Computed values

[DFT (r2SCAN)] Sb₂TaNbS₈, 2D sheet, biaxial in-plane strain ε = +1%: work function = 5.6 eV
[DFT (PBEsol)] tetragonal Pb₃S₂Se [I4/mmm, No. 139], +1% (001) biaxial strain, out-of-plane dimension fixed: mean distance to the nearest neighbour = 2.951 Å, shortest distance from Se to its first shell of neighbours = 3.018 Å, longest distance from Se to its first shell of neighbours = 3.043 Å
[BLYP] rock salt hafnium nitride [Fm-3m, No. 225]: volume = 12 Å³/atom; vs experiment: volume 11.53 Å³/atom (diffraction)
[DFT (LDA)] trigonal Ge₂As₂Te₅ [P-3m1, No. 164], -1.2% biaxial strain parallel to (0001): volume = 26 Å³/atom
[DFT (PBE)] 2H-gold (remark: doubtful): mean distance to the nearest neighbour = 2.943 Å, mean distance from the Au site to its 12 nearest neighbours = 2.955 Å
[EAM (force field)] trigonal PtNiCo₃ [P3m1, No. 156]: lowest optical phonon at the zone centre (negative if imaginary) = 108.8 cm⁻¹
[DFT (PBEsol)] rock salt titanium nitride: density of states within about 0.2 eV of the Fermi level = 0.401 states/eV per atom, mean Fermi velocity = 7.338 10⁵ m/s, shear modulus (Hill average) = 199.2 GPa, Young's modulus (Hill average) = 490.2 GPa, elastic constant C11 = 645.2 GPa, elastic constant C12 = 132.3 GPa; vs experiment: shear modulus 192 GPa (cubic), Young's modulus 345 GPa, C11 625 GPa (cubic), C12 171 GPa (cubic)
[DFT (r2SCAN)] halite (sodium chloride), under 3 GPa pressure: volume = 20 Å³/atom; vs experiment: NaCl (Fm-3m) at ambient pressure: volume 22.43 Å³/atom (diffraction)
[DFT (PBEsol)] delta′-LiAl3 [Pm-3m] (remark: without LO-TO splitting): highest zone-center phonon frequency = 372 cm-1
[PBE+D3(BJ)] Ge4S5Se3 [P3m1]: lattice constant a = 3.475 Å, lattice constant c = 23.33 Å, density = 4.679 g/cm³, mean distance to the nearest neighbour = 2.469 Å, shortest distance from Se to its first shell of neighbours = 2.530 Å, longest distance from Se to its first shell of neighbours = 2.538 Å
[PET-OMat-S (machine-learned potential)] rhombohedral InBNAs [R3m, No. 160]: shear modulus (Hill average) = 50.45 GPa, Young's modulus (Hill average) = 131.2 GPa, elastic constant C11 = 202.7 GPa, elastic constant C12 = 63.95 GPa, elastic constant C13 = 50.89 GPa, elastic constant C33 = 251.6 GPa
[DFT (PBEsol)] GeSb2Se2Te2, sheet, +0.75% uniaxial strain along a shortest lattice vector: calculated band gap = 0.6 eV